Simulation summary

Crystal & Space group & System & measured & Theory & Remark & Result \\
\hline
Co2 Si1 & Pnma & double counting: fixed, bands: r2scan, kelvin: 600 & Co2 Si1 (Pnma): band gap = 0 eV (metallic, no gap) & r²SCAN+DMFT at 600 K with a fixed double counting, paramagnetic & - & charge gap of the paramagnetic DMFT solution 0.0 eV; maximum persistent local moment μ$_{loc}$ (one Cartesian component, paramagnetic DMFT) 0.24 μB; largest DMFT instantaneous on-site magnetic moment (z component) 1.37 μB \\
K2Ti(OH)6 & R-3 & - & - & r2SCAN meta-GGA & - & formation energy per atom -1.7 eV/atom \\
sarcopside-type Ni3(PO4)2 & P21/c & - & volume = 10.65 Å³/atom (diffraction) & r²SCAN+U+rVV10 & - & volume 10 Å3/atom \\
Li2 Mg3 Si2 & R3m & - & - & LAK & - & mass per unit volume 1.88 g/cm³; signed distance to the hull of all other phases (positive above) 12 meV/atom \\
elpasolite Rb$_{2}$NaAlF$_{6}$ & - & - & - & r2SCAN meta-GGA & - & shear modulus G 30 GPa; elastic modulus (E) 75 GPa \\
beta-Sr2SiO4 & P21/c & - & formation enthalpy = -2329 kJ/mol (monoclinic) & r2SCAN meta-GGA & - & formation energy per atom -3.3 eV/atom \\
Ge1 In1 Se1 & R$\bar{3}$m & (0001) slab & - & r2SCAN meta-GGA & - & surface energy per unit area 0.0 J m⁻² \\
La1 Nb7 O12 & P2$_{1}$/c & - & - & r2SCAN meta-GGA & - & mass per unit volume 6.53 g/cm³; signed distance to the hull of all other phases (positive above) -7 meV/atom; cohesive energy E$_{c}$ 6.95 eV/atom \\
As1 Te1 Y1 & Pnma & (102) slab & - & r2SCAN meta-GGA & may be polar & surface energy per unit area 0.7 J m⁻² \\
Li4 N2 Zn1 & Immm & - & - & r2SCAN meta-GGA & - & calculated electronic band gap 1.0 eV \\
SnNbS2 & P63/mmc & - & - & r²SCAN, harmonic & - & r2SCAN wavenumber of the lowest Γ-point optical phonon (negative when imaginary) 24 cm^-1; r2SCAN maximum zone-center phonon frequency without the nonanalytic correction 418 cm^-1; lowest cell-doubling phonon frequency (r2SCAN, negative if imaginary) 14 cm^-1; r²SCAN minimum phonon frequency (negative if imaginary, otherwise set to 0) 0 cm^-1; ω$_{max}$ (r2SCAN) 420 cm^-1; ⟨ω$_{ph}$⟩ (r2SCAN) 217 cm^-1 \\
rock-salt CaO & Fm-3m & - & volume = 13.91 Å³/atom (diffraction) & r2SCAN meta-GGA & - & volume 14 Å3/atom \\
Ca2 Pb1 Sn1 Te4 & R$\bar{3}$m & light: 520, lifetime: 1, gap: HSE06, bands: semilocal & - & a photovoltaic cell's simulation (drift-diffusion, with HSE06's gap and AMSET on r²SCAN's bands) & - & power conversion efficiency under 520 nm laser illumination 25.9 %; open-circuit voltage under 520 nm laser illumination 0.78 V; short-circuit current per unit incident power under 520 nm laser illumination 417 mA/W; fill factor under 520 nm laser illumination 80 % \\
O6 Ru1 Y3 & R$\bar{3}$ & - & - & HSE06 hybrid DFT & - & calculated electronic band gap 2.2 eV \\
N3 Sc4 Si1 & C2/m & - & - & HSE06 hybrid DFT & - & volume 13 Å3/atom \\
ordered Hg$_{0.8}$Cd$_{0.2}$Te & P3m1 & - & Hg0.8Cd0.2Te (alloy, F-43m): Young's modulus = 48.1 GPa (single crystal, (111) face, Bridgman-grown) & r²SCAN+rVV10 & - & shear modulus G 13 GPa; elastic modulus (E) 35 GPa \\
C2 N1 Ti3 & Immm & - & - & anisotropic Eliashberg theory in r²SCAN & - & anisotropic Eliashberg T$_{c}$ (r2SCAN) 0.6 K \\
NaVO2 & R-3m & - & - & PBEsol+DMFT at 600 K & - & relative DMFT spectral weight of the magnetic ions at the poorer gap edge (taken as 0 for no gap or a gap set by a wide band) 86 % \\
Hf2 N3 Ti1 & P$\bar{3}$m1 & - & - & r2SCAN meta-GGA & - & shear modulus G 176 GPa; elastic modulus (E) 436 GPa \\
Ga2 Mg1 & P6$_{3}$/mmc & - & volume = 19.01 Å³/atom (diffraction) & r2SCAN meta-GGA & - & volume 18 Å3/atom \\
hcp Fe & P63/mmc & - & Fe (Im-3m): saturation magnetisation = 2.154 T (approximate); Fe (γ (fcc)): ordered moment = 0.7 μB (for Fe, precipitates in fcc copper, 1.5-4.6 K, neutron diffraction) & r2SCAN meta-GGA & - & highest magnetic moment on any atom 2.87 μB; magnetization 2.65 T; absolute value of the spin polarization at E$_{F}$ 74 %; ferromagnetic stabilization energy relative to the lowest competing magnetic order 110 meV per magnetic atom \\
La3 Sb1 Si1 & Pnma & - & - & r²SCAN+rVV10 & - & bulk modulus K 54 GPa \\
Al1 B1 O4 Pb1 & Pnma & (101) slab & - & r2SCAN meta-GGA & - & ionization energy 5.4 eV \\
SrAl2SiO3N2 & P212121 & - & - & r2SCAN meta-GGA & - & volume 12 Å3/atom \\
H6 Ir1 Li1 Mn1 & F$\bar{4}$3m & - & - & r2SCAN meta-GGA & - & mass per unit volume 6.04 g/cm³; signed distance to the hull of all other phases (positive above) -68 meV/atom; cohesive energy E$_{c}$ 3.23 eV/atom \\
Si1 Tc2 & I4/mmm & - & - & r2SCAN meta-GGA & - & volume 13 Å3/atom \\
Ti2NbTl & P4/mmm & - & - & r2SCAN meta-GGA & - & net spin moment 0.0 μB per atom \\
LiLa12Co6 & Im-3 & - & - & r2SCAN meta-GGA & - & highest magnetic moment on any atom 0.93 μB; magnetization 0.01 T; absolute value of the spin polarization at E$_{F}$ 4 %; ferromagnetic stabilization energy relative to the lowest competing magnetic order -16 meV per magnetic atom \\
Mo2 O6 Sc1 & P4$_{2}$/mnm & - & - & r2SCAN meta-GGA & - & net spin moment 0.3 μB per atom \\
Ga1 Ta1 V1 & Cmcm & - & - & r2SCAN meta-GGA & - & formation energy per atom -0.3 eV/atom \\
Co3 Ga2 Mn3 & Pmmm & - & - & r2SCAN meta-GGA & - & mass per unit volume 7.82 g/cm³; signed distance to the hull of all other phases (positive above) 41 meV/atom; cohesive energy E$_{c}$ 3.90 eV/atom; DOS at the Fermi level 0.53 per eV per atom \\
Al1 La2 Ni4 Si3 & P$\bar{4}$m2 & - & - & the RPA on the bulk modulus (on r²SCAN's orbitals) & - & B$_{0}$ (RPA) 126 GPa \\